{"compound": "C15 HfW₂", "system": "-0.5% uniaxial strain along [111]", "method": "DFT (PBEsol)", "length of lattice vector a [Å]": 7.537, "crystallographic density Dx [g cm⁻³]": 16.95, "nearest-neighbor distance averaged over all atoms [Å]": 2.811, "shortest bond length from Hf to its first coordination sphere [Å]": 3.116, "maximum distance from Hf to its first-shell neighbors [Å]": 3.268, "average transverse strain [%]": 0.152, "experiment": "unstrained HfW2 (Fd-3m): a = 7.582 Å (diffraction); unstrained HfW2 (Fd-3m): density = 16.8 g/cm³ (approximate)"}
{"compound": "rock-salt sodium hydride", "method": "DFT (PBEsol)", "length of lattice vector a [Å]": 4.791, "crystallographic density Dx [g cm⁻³]": 1.450, "nearest-neighbor distance averaged over all atoms [Å]": 2.395, "mean nearest-neighbour (NN) distance of hydrogen for a coordination number of 6 [Å]": 2.395, "experiment": "a = 4.89 Å (rock salt), density = 1.36 g/cm³ (298 K)"}
{"compound": "rock-salt scandium nitride", "space_group": "Fm3̄m", "method": "DFT (PBEsol)", "length of lattice vector a [Å]": 4.473, "crystallographic density Dx [g cm⁻³]": 4.377, "nearest-neighbor distance averaged over all atoms [Å]": 2.236, "shortest bond length from Sc to its first coordination sphere [Å]": 2.236, "maximum distance from Sc to its first-shell neighbors [Å]": 2.236, "experiment": "a = 4.501 Å (rock-salt, relaxed), density = 4.21 g/cm³ (cubic, theoretical density)"}
{"compound": "γ-TiCu", "method": "DFT (PBEsol)", "length of lattice vector a [Å]": 3.078, "lattice parameter c [Å]": 5.835, "crystallographic density Dx [g cm⁻³]": 6.694, "nearest-neighbor distance averaged over all atoms [Å]": 2.565, "shortest bond length from Ti to its first coordination sphere [Å]": 2.605, "maximum distance from Ti to its first-shell neighbors [Å]": 3.125, "experiment": "a = 3.118, c = 5.921 Å (θ-CuTi); TiCu (amorphous): density = 6.25 g/cm³"}
{"compound": "trigonal SrGaGeH", "space_group": "P3m1", "system": "+3% biaxial strain in the (0001) plane", "method": "DFT (PBEsol)", "length of lattice vector a [Å]": 4.324, "lattice parameter c [Å]": 4.765, "crystallographic density Dx [g cm⁻³]": 4.972, "nearest-neighbor distance averaged over all atoms [Å]": 2.142, "shortest bond length from Ga to its first coordination sphere [Å]": 1.740, "maximum distance from Ga to its first-shell neighbors [Å]": 1.740}
{"compound": "1T-SnSSe", "system": "+3% biaxial strain in the (0001) plane", "method": "PBE+D3(BJ)", "length of lattice vector a [Å]": 3.866, "lattice parameter c [Å]": 5.690, "crystallographic density Dx [g cm⁻³]": 5.180, "nearest-neighbor distance averaged over all atoms [Å]": 2.675, "shortest bond length from S to its first coordination sphere [Å]": 2.649, "maximum distance from S to its first-shell neighbors [Å]": 2.649}
{"compound": "NaZnSb", "space_group": "P4/nmm", "system": "at 1 GPa", "method": "DFT (PBEsol)", "length of lattice vector a [Å]": 4.359, "lattice parameter c [Å]": 7.311, "crystallographic density Dx [g cm⁻³]": 5.024, "nearest-neighbor distance averaged over all atoms [Å]": 2.875, "shortest bond length from Sb to its first coordination sphere [Å]": 2.733, "maximum distance from Sb to its first-shell neighbors [Å]": 2.733, "experiment": "NaZnSb (P4/nmm) at ambient pressure: a = 4.44, c = 7.49 Å (diffraction)"}
{"compound": "CaAlSiH", "space_group": "P3m1", "system": "-1% biaxial strain in the (0001) plane", "method": "DFT (PBEsol)", "length of lattice vector a [Å]": 4.080, "lattice parameter c [Å]": 4.592, "crystallographic density Dx [g cm⁻³]": 2.412, "nearest-neighbor distance averaged over all atoms [Å]": 2.077, "shortest bond length from Al to its first coordination sphere [Å]": 1.760, "maximum distance from Al to its first-shell neighbors [Å]": 1.760, "experiment": "unstrained CaAlSiH (P3m1): a = 4.133, c = 4.761 Å (powder)"}
{"compound": "white tin (tin)", "method": "DFT (PBEsol)", "length of lattice vector a [Å]": 5.828, "lattice parameter c [Å]": 3.162, "crystallographic density Dx [g cm⁻³]": 7.340, "nearest-neighbor distance averaged over all atoms [Å]": 3.019, "experiment": "a = 5.832, c = 3.181 Å (body-centred tetragonal, 298 K), density = 7298 kg/m³, or 7.298 g/cm³ (white, 293 K)"}
{"compound": "rock-salt NaCl", "space_group": "Fm-3m", "method": "DFT (PBEsol)", "length of lattice vector a [Å]": 5.599, "crystallographic density Dx [g cm⁻³]": 2.212, "nearest-neighbor distance averaged over all atoms [Å]": 2.799, "shortest bond length from Na to its first coordination sphere [Å]": 2.799, "maximum distance from Na to its first-shell neighbors [Å]": 2.799, "experiment": "a = 5.64 Å (cubic), density = 2.163 g/cm³ (rocksalt, single crystal)"}
{"compound": "BaGa2H2", "space_group": "P-3m1", "method": "DFT (PBEsol)", "length of lattice vector a [Å]": 4.483, "lattice parameter c [Å]": 4.779, "crystallographic density Dx [g cm⁻³]": 5.566, "experiment": "a = 4.529, c = 4.899 Å (diffraction)"}
{"compound": "rock-salt sodium bromide", "space_group": "Fm3̄m", "method": "DFT (PBEsol)", "length of lattice vector a [Å]": 5.931, "crystallographic density Dx [g cm⁻³]": 3.276, "nearest-neighbor distance averaged over all atoms [Å]": 2.965, "mean nearest-neighbour (NN) distance of bromine for a coordination number of 6 [Å]": 2.965, "experiment": "a = 5.973 Å (rock salt), density = 3.2 g/cm³ (single crystal, 293 K)"}
{"compound": "cubic boron nitride", "space_group": "F4̄3m", "system": "-2% biaxial strain in the (111) plane", "method": "DFT (PBEsol)", "length of lattice vector a [Å]": 3.563, "crystallographic density Dx [g cm⁻³]": 3.644, "nearest-neighbor distance averaged over all atoms [Å]": 1.536, "shortest bond length from B to its first coordination sphere [Å]": 1.536, "maximum distance from B to its first-shell neighbors [Å]": 1.564, "strain component in the direction normal to (111) [%]": 0.332, "experiment": "unstrained BN (cubic (fcc), F-43m): a = 3.615 Å; unstrained BN (zinc blende (c-BN), F-43m): density = 3.47 g/cm³"}
{"compound": "tetragonal TiNbC₂", "space_group": "P4/mmm", "method": "DFT (PBEsol)", "length of lattice vector a [Å]": 3.099, "lattice parameter c [Å]": 4.373, "crystallographic density Dx [g cm⁻³]": 6.517, "nearest-neighbor distance averaged over all atoms [Å]": 2.187}
{"compound": "TaNbN", "space_group": "P3m1", "method": "DFT (PBEsol)", "length of lattice vector a [Å]": 3.100, "lattice parameter c [Å]": 4.802, "crystallographic density Dx [g cm⁻³]": 11.96, "nearest-neighbor distance averaged over all atoms [Å]": 2.152}
{"compound": "zinc-blende BeSe", "space_group": "F-43m", "method": "DFT (PBEsol)", "length of lattice vector a [Å]": 5.141, "crystallographic density Dx [g cm⁻³]": 4.302, "nearest-neighbor distance averaged over all atoms [Å]": 2.226, "shortest bond length from Be to its first coordination sphere [Å]": 2.226, "maximum distance from Be to its first-shell neighbors [Å]": 2.226, "experiment": "a = 5.14 Å (cF8), density = 4.315 g/cm³ (sphalerite)"}
{"compound": "4H-silver", "space_group": "P6₃/mmc", "method": "DFT (PBEsol)", "length of lattice vector a [Å]": 2.854, "lattice parameter c [Å]": 9.446, "crystallographic density Dx [g cm⁻³]": 10.76, "nearest-neighbor distance averaged over all atoms [Å]": 2.854, "shortest bond length from Ag to its first coordination sphere [Å]": 2.854, "maximum distance from Ag to its first-shell neighbors [Å]": 2.879, "experiment": "a = 2.886, c = 10 Å (diffraction); Ag (phase not stated): density = 10.5 g/cm³ (293 K, cubic)"}
{"compound": "delafossite copper aluminum oxide", "space_group": "R3̄m", "method": "DFT (PBEsol)", "length of lattice vector a [Å]": 2.851, "lattice parameter c [Å]": 16.93, "crystallographic density Dx [g cm⁻³]": 5.124, "nearest-neighbor distance averaged over all atoms [Å]": 1.869, "experiment": "a = 2.86 Å (delafossite), density = 5.104 g/cm³ (rhombohedral, X-ray)"}
{"compound": "antifluorite lithium selenide", "system": "+1% biaxial strain in the (111) plane", "method": "DFT (PBEsol)", "length of lattice vector a [Å]": 5.978, "crystallographic density Dx [g cm⁻³]": 2.888, "nearest-neighbor distance averaged over all atoms [Å]": 2.571, "shortest bond length from Li to its first coordination sphere [Å]": 2.571, "maximum distance from Li to its first-shell neighbors [Å]": 2.594, "strain component in the direction normal to (111) [%]": -0.449, "experiment": "unstrained Li2Se (antifluorite, Fm-3m): a = 6.005 Å; unstrained Li2Se (fluorite, Fm-3m): density = 2.83 g/cm³ (X-ray)"}
{"compound": "tetragonal ordered Mg₀.₅Zn₀.₅Te", "space_group": "P4̄m2", "system": "+0.5% biaxial strain in the (001) plane", "method": "DFT (PBEsol)", "length of lattice vector a [Å]": 4.424, "lattice parameter c [Å]": 6.281, "crystallographic density Dx [g cm⁻³]": 4.658, "nearest-neighbor distance averaged over all atoms [Å]": 2.684, "shortest bond length from Te to its first coordination sphere [Å]": 2.654, "maximum distance from Te to its first-shell neighbors [Å]": 2.774}
{"compound": "CaNiH3", "space_group": "Pm-3m", "method": "DFT (PBEsol)", "length of lattice vector a [Å]": 3.478, "crystallographic density Dx [g cm⁻³]": 4.019, "nearest-neighbor distance averaged over all atoms [Å]": 1.883, "experiment": "a = 3.552 Å (powder)"}
{"compound": "B2 RuAl", "space_group": "Pm-3m", "method": "DFT (PBEsol)", "length of lattice vector a [Å]": 2.975, "crystallographic density Dx [g cm⁻³]": 8.072, "nearest-neighbor distance averaged over all atoms [Å]": 2.577, "shortest bond length from Al to its first coordination sphere [Å]": 2.577, "maximum distance from Al to its first-shell neighbors [Å]": 2.577, "experiment": "a = 2.992 Å (diffraction), density = 7.87 g/cm³ (CsCl type (B2), theoretical density)"}
{"compound": "diamond-cubic Ge", "space_group": "Fd-3m", "method": "DFT (PBEsol)", "length of lattice vector a [Å]": 5.671, "crystallographic density Dx [g cm⁻³]": 5.289, "nearest-neighbor distance averaged over all atoms [Å]": 2.456, "experiment": "a = 5.657 Å (single crystal, p-type, net acceptors 3e16 cm-3), density = 5.323 g/cm³ (at STP)"}
{"compound": "zinc-blende InP", "space_group": "F-43m", "system": "at 8 GPa", "method": "DFT (PBEsol)", "length of lattice vector a [Å]": 5.689, "crystallographic density Dx [g cm⁻³]": 5.259, "nearest-neighbor distance averaged over all atoms [Å]": 2.464, "shortest bond length from P to its first coordination sphere [Å]": 2.464, "maximum distance from P to its first-shell neighbors [Å]": 2.464, "volumetric change [%]": -9.120, "experiment": "InP (cubic -43m, F-43m) at ambient pressure: density = 4787 kg/m³; InP (cubic, F-43m) at ambient pressure: a = 5.87 Å (single crystal)"}
{"compound": "trigonal calcium magnesium nitride", "space_group": "P3̄m1", "system": "-0.8% biaxial strain in the (0001) plane", "method": "DFT (PBEsol)", "length of lattice vector a [Å]": 3.498, "lattice parameter c [Å]": 6.072, "crystallographic density Dx [g cm⁻³]": 3.012, "nearest-neighbor distance averaged over all atoms [Å]": 2.195, "shortest bond length from Ca to its first coordination sphere [Å]": 2.577, "maximum distance from Ca to its first-shell neighbors [Å]": 2.577, "experiment": "unstrained CaMg2N2 (P-3m1): a = 3.54, c = 6.091 Å"}
{"compound": "TaWMo2", "space_group": "Fm-3m", "method": "DFT (PBEsol)", "length of lattice vector a [Å]": 6.334, "crystallographic density Dx [g cm⁻³]": 14.55, "nearest-neighbor distance averaged over all atoms [Å]": 2.743}
{"compound": "CsCl-type rhodium aluminide", "system": "at 1.5 GPa", "method": "DFT (PBEsol)", "length of lattice vector a [Å]": 2.965, "crystallographic density Dx [g cm⁻³]": 8.275, "nearest-neighbor distance averaged over all atoms [Å]": 2.568, "shortest bond length from Al to its first coordination sphere [Å]": 2.568, "maximum distance from Al to its first-shell neighbors [Å]": 2.568, "volumetric change [%]": -0.684, "experiment": "RhAl (CsCl type, Pm-3m) at ambient pressure: a = 2.986 Å; RhAl (Pm-3m) at ambient pressure: density = 8.1 g/cm³ (X-ray)"}
{"compound": "tetragonal TiTaAl₂", "space_group": "P4/mmm", "method": "r2SCAN meta-GGA", "length of lattice vector a [Å]": 2.821, "lattice parameter c [Å]": 8.202, "crystallographic density Dx [g cm⁻³]": 7.192, "nearest-neighbor distance averaged over all atoms [Å]": 2.821}
{"compound": "cubic cadmium oxide", "space_group": "Fm3̄m", "system": "at 6 GPa", "method": "DFT (PBEsol)", "length of lattice vector a [Å]": 4.649, "crystallographic density Dx [g cm⁻³]": 8.490, "nearest-neighbor distance averaged over all atoms [Å]": 2.324, "shortest bond length from Cd to its first coordination sphere [Å]": 2.324, "maximum distance from Cd to its first-shell neighbors [Å]": 2.324, "volumetric change [%]": -3.670, "experiment": "CdO (Fm-3m) at ambient pressure: a = 4.7 Å; CdO (rock-salt, Fm-3m) at ambient pressure: density = 8.15 g/cm³"}
{"compound": "β′-AuZn", "method": "DFT (PBEsol)", "length of lattice vector a [Å]": 3.129, "crystallographic density Dx [g cm⁻³]": 14.23, "nearest-neighbor distance averaged over all atoms [Å]": 2.709, "experiment": "a = 3.12 Å (B2)"}
{"compound": "B1 tantalum carbide", "system": "at 4 GPa", "method": "DFT (PBEsol)", "length of lattice vector a [Å]": 4.422, "crystallographic density Dx [g cm⁻³]": 14.82, "nearest-neighbor distance averaged over all atoms [Å]": 2.211, "shortest bond length from Ta to its first coordination sphere [Å]": 2.211, "maximum distance from Ta to its first-shell neighbors [Å]": 2.211, "volumetric change [%]": -1.126, "experiment": "TaC (cubic, Fm-3m) at ambient pressure: a = 4.455 Å; TaC (fcc, Fm-3m) at ambient pressure: density = 14.5 g/cm³"}
{"compound": "NaN3", "space_group": "R-3m", "method": "DFT (PBEsol)", "length of lattice vector a [Å]": 3.644, "lattice parameter c [Å]": 15.28, "crystallographic density Dx [g cm⁻³]": 1.843, "nearest-neighbor distance averaged over all atoms [Å]": 1.513, "experiment": "a = 3.637, c = 15.209 Å (CsCl2I type), density = 1.846 g/cm³ (F5_1, trigonal)"}